DFT results

At the TASK level, InMnGaF6 (space group P312) shows a net spin moment of 0.6 μB per atom.
According to MS-B86bl, Na₂BiFeO₄ (space group P2/m, No. 10) has a net spin moment of 0.0 μB per atom.
At the DFT-r2SCAN level, TiMn₂Fe₅ (space group I4/mmm, No. 139) (remark: doubtful: it relaxed to a cell whose proportions differ from the given one's by over 8%) shows a net spin moment of 2.4 μB per atom.
At the DFT-PBEsol level, NbCoNi2Al4 (space group P4/mmm) shows a net spin moment of 0.1 μB per atom.
According to DFT-PBEsol, Cs₃RbRhO₄ (space group Cm, No. 8) (under +3.6% shear between [010] and [100]) has a net spin moment of 0.3 μB per atom.
At the WC level, RuPtCoAl₃ (space group P4mm, No. 99) shows a net spin moment of 0.0 μB per atom.
At the DFT (LDA) level, ScPd₂Ni (space group P4/mmm, No. 123) (ferromagnetic) shows a net spin moment of 0.0 μB per atom.
According to HISS, Ir₂Co₃PtAl₂ (space group Pmmm, No. 47) has a net spin moment of 0.9 μB per atom.
At the MS-B86bl level, Ta3Cr3C2N4 (space group P3m1) shows a net spin moment of 0.6 μB per atom.
According to r²SCAN-L, CoSn (space group Pm3̄m, No. 221) (at the lattice parameters of CoAl) (remark: doubtful) has a net spin moment of 0.0 μB per atom.
According to DFT-HSE06, La2Ni2O5 (space group C2/c) (at 2 GPa) has a net spin moment of 0.2 μB per atom.
According to DFT (LDA), CoOF (space group P41212) (spins up-down-up-down) has a net spin moment of 0.0 μB per atom.
According to DFT (LDA), TaMnCo₂ (space group P4/mmm, No. 123) (two-up, one-down spin sequence) has a net spin moment of 0.2 μB per atom.
According to DFT (LDA), ErZrCo₂ (space group Fm3̄m, No. 225) has a net spin moment of 0.0 μB per atom.
According to PBEsol+SOC, Mn₆GaGe (space group P6̄m2, No. 187) has a net spin moment of 2.3 μB per atom.
According to DFT-PBEsol, La₂Mn₂CGa₂ (space group C2/m, No. 12) has a net spin moment of 0.4 μB per atom.
At the AM05+SOC level, Sr₂MnMoO₆ (space group I4/m, No. 87) (remark: doubtful) shows a net spin moment of 0.2 μB per atom.
At the DFT-HSE06 level, EuMg₂Ge₂ (space group I4/mmm, No. 139) shows a net spin moment of 1.4 μB per atom.
According to DFT-r2SCAN, Tl₂MnSiTe₄ (space group I4̄2m, No. 121) has a net spin moment of 0.0 μB per atom.
At the HSE12 level, MnBAsO (space group Pmc21) (at 3 GPa) shows a net spin moment of 0.1 μB per atom.
At the DFT-HSE06 level, Na₃PuO₄ (space group Fmmm, No. 69) (ε_biax = +3.6% in the (001) plane) shows a net spin moment of 0.4 μB per atom.
At the WC level, Pd₂NiGa (space group P4/mmm, No. 123) shows a net spin moment of 0.1 μB per atom.
At the DFT-PBEsol level, FeNi (space group Pmma, No. 51) shows a net spin moment of 1.6 μB per atom. As measured, Fe0.5Ni0.5 (alloy, Fm-3m) has a saturation moment per atom of 1.69 μB (experimental value quoted from Swartzendruber et al.).
At the vdW-DF2 level, AlB2-type CrB₂ (ε_biax = -1% in the (0001) plane) shows a net spin moment of 0.3 μB per atom.